DFT results

Formula & Space group & Case & experiment & Functional & Remark & Result \\
\hline
CdI2-type SiS$_2$ & - & Ni on the Si site (NiSi), 1 out of 9 & - & rev-vdW-DF2 & - & calculated largest energy gap near the Fermi level 0.955 eV; calculated highest occupied to lowest unoccupied eigenvalue gap 0.955 eV \\
tetragonal CdSiP$_2$ & I$\bar{4}$2d & Cu on the Si site (CuSi), 1 out of 10 & undoped CdSiP2 (I-42d): band gap = 2.2 eV & LDA & doubtful: the moment doesn't fit the electron count, so bands are partly filled on this k-mesh & calculated largest energy gap near the Fermi level 1.028 eV; calculated highest occupied to lowest unoccupied eigenvalue gap 0.000 eV \\
trigonal RaSb$_2$O$_6$ & P$\bar{3}$1m & - & - & HSE06 & - & calculated largest energy gap near the Fermi level 4.585 eV; calculated highest occupied to lowest unoccupied eigenvalue gap 4.585 eV \\
cubic Mg$_2$SiO$_4$ & Fd$\bar{3}$m & Mo on the Mg site (MoMg), 1 out of 16 & undoped Mg2SiO4 (forsterite, olivine, Pnma): band gap = 8.8 eV (approximate) & HSE06 & - & calculated largest energy gap near the Fermi level 3.267 eV; calculated highest occupied to lowest unoccupied eigenvalue gap 2.954 eV; total spin magnetic moment of the cell 2 μ_B; highest spin moment of any atom 1.329 μ_B \\
B8 MgTe & - & Ge on the Te site (GeTe), 6.25% Ge substitution & undoped MgTe (phase not stated): band gap = 3.5 eV (approximate value) & HSE06 & - & calculated largest energy gap near the Fermi level 0.740 eV; calculated highest occupied to lowest unoccupied eigenvalue gap 0.740 eV; total spin magnetic moment of the cell 2 μ_B; highest spin moment of any atom 0.522 μ_B \\
cubic LiZrRhSn & F$\bar{4}$3m & Co on the Rh site (CoRh), 1 out of 8 & - & HSE06 & - & calculated largest energy gap near the Fermi level 1.598 eV; calculated highest occupied to lowest unoccupied eigenvalue gap 1.598 eV \\
rhombohedral YSiO & R$\bar{3}$m & As on the Si site (AsSi), 1 out of 14 & - & PBEsol & - & calculated largest energy gap near the Fermi level 0.569 eV; calculated highest occupied to lowest unoccupied eigenvalue gap 0.000 eV \\
monoclinic Y$_3$Sc$_5$N$_8$ & Cm & neutral Sc monovacancy (VSc) (site 1 of 5), 32-atom supercell & - & HSE06 & - & calculated largest energy gap near the Fermi level 1.330 eV; calculated highest occupied to lowest unoccupied eigenvalue gap 0.000 eV \\
K2NiF4-type Ba$_2$ZrO$_4$ & - & Sr on the Ba site (SrBa), 1 out of 10 & - & GW (G0W0@r²SCAN) & - & calculated largest energy gap near the Fermi level 4.744 eV; calculated highest occupied to lowest unoccupied eigenvalue gap 4.744 eV \\
cubic SrCaAgBi & F$\bar{4}$3m & - & - & HSE06 & doubtful & calculated largest energy gap near the Fermi level 0.646 eV; calculated highest occupied to lowest unoccupied eigenvalue gap 0.646 eV \\
sodalite-type Cd$_4$Al$_6$O$_{12}$Te & - & - & - & N12-SX & - & calculated largest energy gap near the Fermi level 4.044 eV; calculated highest occupied to lowest unoccupied eigenvalue gap 4.044 eV \\
monoclinic Mg$_2$Cd$_5$STe$_6$ & Cm & neutral Te monovacancy (VTe) (site 1 of 6), 28-atom supercell & - & evGW0@r²SCAN & - & calculated largest energy gap near the Fermi level 2.096 eV; calculated highest occupied to lowest unoccupied eigenvalue gap 2.096 eV \\
monoclinic Rb$_2$Zn$_2$OS$_2$ & C2/m & - & - & HSE06 & - & calculated largest energy gap near the Fermi level 3.596 eV; calculated highest occupied to lowest unoccupied eigenvalue gap 3.596 eV \\
tetragonal Ba$_2$ZrTiO$_6$ & P4mm & neutral Zr self-interstitial (Zr$_{i}$), 30-atom supercell & undoped Ba2ZrTiO6 (alloy, Pm-3m): band gap = 3.3 eV (diffuse reflectance) & DD-PBE0 & - & calculated largest energy gap near the Fermi level 2.486 eV; calculated highest occupied to lowest unoccupied eigenvalue gap 1.037 eV; total spin magnetic moment of the cell 2 μ_B; highest spin moment of any atom 0.685 μ_B \\
rhombohedral Mg$_2$MoInO$_6$ & R3 & Be on the Mg site (BeMg) (site 1 of 2), 1 out of 8 & - & HSE06 & - & calculated largest energy gap near the Fermi level 1.887 eV; calculated highest occupied to lowest unoccupied eigenvalue gap 1.363 eV; total spin magnetic moment of the cell 4 μ_B; highest spin moment of any atom 0.850 μ_B \\
Mg$_2$SeI$_2$ & - & Sb on the Se site (SbSe) in a sheet, 1 out of 7 & - & N12-SX & - & calculated largest energy gap near the Fermi level 1.566 eV; calculated highest occupied to lowest unoccupied eigenvalue gap 1.351 eV; total spin magnetic moment of the cell 1 μ_B; highest spin moment of any atom 0.449 μ_B \\